{"compound": "CeZnSn", "space_group": "P63/mmc", "method": "r²SCAN", "volume [Å³/atom]": 25.5}
{"compound": "YPd4Au3", "space_group": "Pmma", "method": "r²SCAN", "volume [Å³/atom]": 17.1}
{"compound": "LaAuSb2", "space_group": "P4/nmm", "expt.": "volume 25.66 Å³/atom (diffraction)", "method": "rev-vdW-DF2", "volume [Å³/atom]": 26.1}
{"compound": "CaP", "space_group": "P-62m", "method": "r²SCAN+rVV10", "volume [Å³/atom]": 23.8}
{"compound": "beta-KSiH3", "space_group": "Pnma", "expt.": "volume 16.26 Å³/atom (diffraction)", "method": "r²SCAN+rVV10", "volume [Å³/atom]": 15.4}
{"compound": "YbPdSn2", "space_group": "Cmcm", "expt.": "volume 22.63 Å³/atom (diffraction)", "method": "r²SCAN", "volume [Å³/atom]": 22.7}
{"compound": "wurtzite-stannite Cu2MgSiS4", "expt.": "volume 18.83 Å³/atom (293 K, diffraction)", "method": "HSE06", "volume [Å³/atom]": 19.0}
{"compound": "FeCo4Ni7", "space_group": "P-1", "method": "r²SCAN", "volume [Å³/atom]": 10.7}
{"compound": "Fe6CoGe", "space_group": "R3m", "method": "r²SCAN", "volume [Å³/atom]": 11.7}
{"compound": "Ca3FeO6", "space_group": "R-3", "method": "r²SCANh", "volume [Å³/atom]": 13.1}
{"compound": "Co2Ni5", "space_group": "C2/m", "method": "r²SCAN", "volume [Å³/atom]": 10.6}
{"compound": "anti-K2NiF4-type Ca4As2O", "method": "r²SCANh", "volume [Å³/atom]": 22.6}